DFT results

## CdTiCl6 (C2, monoclinic)
PBE+D3(BJ) results
remark: doubtful
hole mass (harmonic mean over directions): 1.871 m_e

## Ga8Al2AsP3Sb6 (P1, triclinic)
PBE results
remark: doubtful: the gap is so narrow that the bands may be inverted
hole mass (harmonic mean over directions): 0.060 m_e

## SiCO4 (C2221)
optB88-vdW results
hole mass (harmonic mean over directions): 2.012 m_e

## LaLu5Al2O12 (Cm, monoclinic)
PBE results
remark: doubtful
hole mass (harmonic mean over directions): 2.056 m_e

## WS2 (P63/mmc), sheet, 2 layers
GLLB-SC results
hole mass (harmonic mean over directions): 0.880 m_e

## 1T-hafnium(IV) sulfide (P-3m1, trigonal)
LDA results
hole mass (harmonic mean over directions): 0.596 m_e

## Bi2Sb2STe5 (Pm, monoclinic)
PBE+D3 results
remark: doubtful: the gap is so narrow that the bands may be inverted
hole mass (harmonic mean over directions): 0.094 m_e

## ordered Si0.5Ge2.5N4 (R-3m, rhombohedral)
PBE+D3(BJ) results
hole mass (harmonic mean over directions): 0.763 m_e

## Cu6BrCl5 (P31m)
PBE results
hole mass (harmonic mean over directions): 0.829 m_e
energy of mixing from CuCl and CuBr in the P63mc structure: 1.922 meV/atom

## Be3Zn3Se3Te2S (P31m)
RPBE results
hole mass (harmonic mean over directions): 0.404 m_e

## La3AlO6 (Cmc21, orthorhombic)
r2SCAN results
remark: doubtful
hole mass (harmonic mean over directions): 2.095 m_e

## Cd2TiSnO6 (R3, rhombohedral)
PBEsol results
hole mass (harmonic mean over directions): 1.248 m_e
shear modulus (Hill average): 47.05 GPa
Young's modulus (Hill average): 128.0 GPa
highest zone-centre vibration of the computed cell: 636.3 cm⁻¹
energy of mixing from CdSnO3 and CdTiO3 in the R-3 structure: 26.92 meV/atom
Poisson's ratio (Hill average): 0.360

## LiCuAgTeS3I (P1, triclinic)
r2SCAN results
hole mass (harmonic mean over directions): 0.692 m_e

## chloromagnesite (anhydrous magnesium chloride), 2D form, 3-layer stack
GLLB-SC results
hole mass (harmonic mean over directions): 6.288 m_e

## AlInO3 (R3c, rhombohedral)
r²SCAN+D3(BJ) results
hole mass (harmonic mean over directions): 2.699 m_e

## WTeS (C2/m, monoclinic), 2D form, 2-layer stack
PBE+D3(BJ) results
hole mass (harmonic mean over directions): 1.105 m_e

## GeSb2Se4 (R3m, rhombohedral)
LDA results
remark: doubtful: the gap is so narrow that the bands may be inverted
hole mass (harmonic mean over directions): 0.114 m_e

## KNaBaSnO4 (P-1)
PBEsol results
remark: doubtful
hole mass (harmonic mean over directions): 2.056 m_e

## InSe (indium(II) selenide) (R3m, rhombohedral)
GLLB-SC results
hole mass (harmonic mean over directions): 0.180 m_e
experiment: hole mass = 0.73 m_e (3-layer polytype, in the basal plane, photoluminescence of acceptor levels)

## GeSb2Se2Te2 (Cm, monoclinic)
r²SCAN+rVV10 results
remark: doubtful: the gap is so narrow that the bands may be inverted
hole mass (harmonic mean over directions): 0.212 m_e

## AgCu3O2 (R-3m, rhombohedral)
PBE+U results
hole mass (harmonic mean over directions): 0.643 m_e

## YInSSe2 (R3m, rhombohedral), 2D form, 1 layer thick
PBE+D3(BJ) results
hole mass (harmonic mean over directions): 0.420 m_e

## Al2BP3 (Pm)
PW91 results
hole mass (harmonic mean over directions): 0.338 m_e

## TiSnSe4O12 (P-1, triclinic)
r²SCAN+rVV10 results
hole mass (harmonic mean over directions): 2.286 m_e

## Sn2Ge2SSe3 (Pm, monoclinic), 2D form, 2-layer stack
rev-vdW-DF2 results
hole mass (harmonic mean over directions): 0.283 m_e

## InAl4P5 (R3m)
PBEsol results
hole mass (harmonic mean over directions): 0.362 m_e

## spinel trigermanium tetranitride
r2SCAN results
remark: doubtful
hole mass (harmonic mean over directions): 0.915 m_e

## CsRbH4P2O8 (Pm, monoclinic)
revPBE results
remark: doubtful
hole mass (harmonic mean over directions): 5.334 m_e

## Hf2ZrTiN4Br4 (Fmm2, orthorhombic), 2D form, 1 layer thick
SCAN results
hole mass (harmonic mean over directions): 0.394 m_e

## orthorhombic silicon monophosphide (Cmc21, orthorhombic), 2D form, 1 layer thick
r²SCAN+D3(BJ) results
hole mass (harmonic mean over directions): 1.711 m_e

## GaAlP2 (P-4m2)
LDA results
hole mass (harmonic mean over directions): 0.273 m_e

## MgCdZnS3 (C2221, orthorhombic)
PBEsol results
hole mass (harmonic mean over directions): 0.458 m_e
shear modulus (Hill average): 21.50 GPa
Young's modulus (Hill average): 58.12 GPa
highest zone-centre vibration of the computed cell: 373.4 cm⁻¹
energy of mixing from Cd2ZnS3 and Mg2ZnS3 in the I-4m2 structure: -1.230 meV/atom
Poisson's ratio (Hill average): 0.352